formula & symmetry & system & method & remark & result & experiment \\
\hline
CdSnGe$_2$N$_4$ & Cm & - & DFT-PBE & doubtful: the gap is so narrow that the bands may be inverted & direction-averaged hole mass m$_h$ (harmonic mean) 0.814 m₀ & - \\
Sn$_2$PbSe$_3$ & P$\bar{3}$m1 & [0001] axis strained uniaxially by -1.5% & DFT-PBEsol & - & mean ε$_{trans}$ 0.538 % & - \\
WP & P6$_3$mc & - & DFT-PBE & - & average volume per atom 16.4 Å³ per atom & WP (Pnma): volume 14.39 Å³/atom (diffraction) \\
Co$_3$RhFe$_4$ & P4/mmm & at a pressure of 6 GPa & optB86b-vdW & - & magnetic moment per atom 2.14 μ_B/atom & - \\